Calculated properties

formula & space group & system & functional & remark & result & expt. \\
\hline
Zn2SnSiBiAs3 & P1 & - & r²SCAN+SOC & - & formation energy from the elements -0.13 eV per atom & - \\
Ga3AlAsN3 & Pm & - & HSE06 & - & formation energy from the elements -0.36 eV per atom & - \\
VFeF6 & R-3 & - & HSE06 & - & magnetization M 0.38 μB per atom & - \\
Mn2CdSi & P4/mmm & - & optPBE-vdW & - & magnetization M 1.17 μB per atom & - \\
ordered Ta0.25Nb0.75 & Cmcm & in the TaW3 lattice & r2SCAN & - & mean nearest-neighbour distance 2.757 Å; ⟨d_NN⟩ (Nb site, 8-fold coordination) 2.766 Å & - \\
GdIr2Ga2 & I4/mmm & uniaxially strained by -2% along [001] & PBEsol & - & unit-cell edge length a 4.226 Å; c 9.774 Å; mass density 12.96 g/cc; mean nearest-neighbour distance 2.593 Å; smallest first-neighbour distance of iridium 2.445 Å; longest Ir bond length in the first coordination shell 2.445 Å & - \\
TeSe3O8 & Ama2 & -3% strain along [010], no Poisson relaxation & rVV10 & without LO-TO splitting & highest-frequency Γ mode without LO–TO splitting 834 cm⁻¹ & - \\
Hf3S2 & I4/mmm & - & r2SCAN & doubtful: it includes the strain energy of another functional's geometry & formation energy from the elements -1.28 eV per atom & - \\
Ti2RhPtGa2 & P-6m2 & (0001)-plane biaxial strain: +2.4%, cell clamped out of plane & LAK & - & density of electronic states g(E) within roughly 0.2 eV on either side of the Fermi level 0.551 states/eV per atom & - \\
RbReCl6 & R-3 & (10-10)-plane biaxial strain: +0.5% & PBEsol & - & density of electronic states g(E) within roughly 0.2 eV on either side of the Fermi level 0.569 states/eV per atom; DOS spin polarization near E_F 99.98 %; maximum spin magnetic moment on a single atom 1.252 μB; energy difference ΔE with respect to the unstrained lattice 0.095 meV per atom; average in-plane stress (σ_xx + σ_yy)/2 (tensile > 0) 0.102 GPa & - \\
Sn2GeSi & Pmm2 & +1.5% biaxial strain in the (001) plane & AM05 & - & calculated energy gap 0.00 eV & - \\
orthorhombic SiS2 & - & - & LDA & doubtful: it relaxed to a cell whose proportions differ from the given one's by over 8% & average volume per atom 22.7 Å³ per atom & volume = 24.96 Å³/atom (diffraction) \\
Pt3Cu & P63/mmc & - & PBEsol & - & formation energy from the elements -0.05 eV per atom & - \\
WMoIrCo & Pmmm & (001)-plane biaxial strain: +2.4%, cell clamped out of plane & r2SCAN & - & wavenumber of the lowest-lying optical phonon at the Brillouin zone centre (negative if imaginary) 107.0 cm⁻¹ & - \\
YPd2As2 & P-3m1 & - & HSE06 & - & elastic stiffness coefficient c33 154.8 GPa; elastic stiffness coefficient c44 37.98 GPa; Poisson's ratio (Hill) 0.344; longitudinal sound speed in the polycrystalline material 4.513 km/s; transverse elastic wave velocity in the polycrystal 2.199 km/s; Debye temperature from elastic constants 273.4 K & - \\
HfPtNiAl & F-43m & - & r2SCAN & - & formation energy from the elements -0.87 eV per atom & - \\